DFT results

With PET-MAD-S 1.6 (machine-learned potential), we obtain for ZnCdTe2 (P-4m2) a wavenumber of the lowest-lying optical phonon at the Brillouin zone centre (negative if imaginary) of 48.23 cm-1.
With GGA-PBE, we obtain for Ga3AlO6 (R3) (+1.5% biaxial strain in the (0001) plane) a unit-cell edge length a of 5.076 Å, a unit-cell parameter c of 13.38 Å, a crystallographic density D_x of 5.543 g/cc, a mean nearest-neighbour (NN) spacing of 1.944 Å, a shortest Ga–X distance (X in the first shell) of 1.959 Å and a d_max from Ga to its first coordination shell of 2.141 Å.
With PBE+D3(BJ), we obtain for B4N3P (Imm2) an effective mass of electrons of 0.34 m₀.
With GGA-PBEsol, we obtain for GdRu2Ge2 (I4/mmm) (under biaxial strain of +0.5% in the (001) plane) a magnetic moment of 1.41 μB/atom. Experimentally, unstrained GdRu2Ge2 (I4/mmm) has a saturation moment per atom of 1.4 μB (in a saturating field, 2 K, vibrating-sample magnetometry).
Calculations on PbSn4Se5 (I4/mmm) (+0.8% biaxial strain in the (001) plane) with PET-MAD-S 1.6 (machine-learned potential) yield a cell volume per atom of 28.3 Å³ per atom.
With MACE-MPA-0 (machine-learned potential), we obtain for GeNb2O6 (R3) a cell volume per atom of 14.1 Å³ per atom.
With GGA-PBEsol, we obtain for NaSi5 (P-421m) (remark: doubtful: the k-mesh, or the interpolation on it, may be too coarse) a DOS near E_F (about ±0.4 eV) of 0.229 states/eV per atom.
With PET-MAD-S 1.6 (machine-learned potential), we obtain for Au4N3Br3 (C2) a heat of formation of 0.85 eV per atom.
With r²SCAN, we obtain for CaCu5 (P6/mmm) (under biaxial strain of +1% in the (0001) plane) a unit-cell edge length a of 5.120 Å, a unit-cell parameter c of 3.953 Å, a crystallographic density D_x of 6.620 g/cc, a mean nearest-neighbour (NN) spacing of 2.550 Å, a shortest Ca–X distance (X in the first shell) of 2.956 Å and a d_max from Ca to its first coordination shell of 3.234 Å. Experiment gives unstrained CaCu5 (hP6, P6/mmm) a = 5.09 Å.
Calculations on ordered Ge0.25Si0.75O2 (P3) with GGA-PBEsol yield an effective mass of electrons of 0.63 m₀.
With SevenNet-0 (machine-learned potential), we obtain for HfSiO4 (Ima2) a cell volume per atom of 25.5 Å³ per atom. As measured, HfSiO4 (I41/amd) has a volume of 10.73 Å³/atom (diffraction).
Calculations on CuPt7 (Fm-3m) (uniaxial strain ∥ [110]: -0.5%) with GGA-PBEsol yield a cell volume per atom of 14.6 Å³ per atom. As measured, unstrained CuPt7 (Fm-3m) has a volume of 14.77 Å³/atom (diffraction).
Calculations on beta1-Ni3Si ((001) biaxial strain, ε_∥ = +2%, ε_⊥ = 0) with AM05 (remark: doubtful) yield a DOS near E_F (about ±0.2 eV) of 0.479 states/eV per atom.
Calculations on TaVC (P3m1) with GGA-PBE yield a cell volume per atom of 12.5 Å³ per atom.
With GGA-PBE, we obtain for anti-Ruddlesden-Popper Ca4Sb2O a wavenumber of the lowest-lying optical phonon at the Brillouin zone centre (negative if imaginary) of 56.35 cm-1.
Calculations on NbCuCoAg (Pmmm) with rev-vdW-DF2 yield a DOS near E_F (about ±0.2 eV) of 0.868 states/eV per atom and a Fermi velocity averaged over the Fermi surface of 3.496 10⁵ m/s.